Calculated properties

## alpha-SnSe [Pnma], sheet, 1 layer
HSEsol results
EA: 3.34 eV
observed: SnSe (orthorhombic (GeS-type, Pnma)): electron affinity 4.03 eV ((100) face, photoemission plus optical absorption)

## NaNbO3 [R3c], (11-20) surface, 8.2 Å film
DFT-LDA results
EA: 4.51 eV

## SnPtSe₄ [#10], nanosheet, 1 layer
DFT-LDA results
EA: 4.81 eV

## AlSe [C2/m], sheet, 2 layers
rev-vdW-DF2 results
EA: 3.72 eV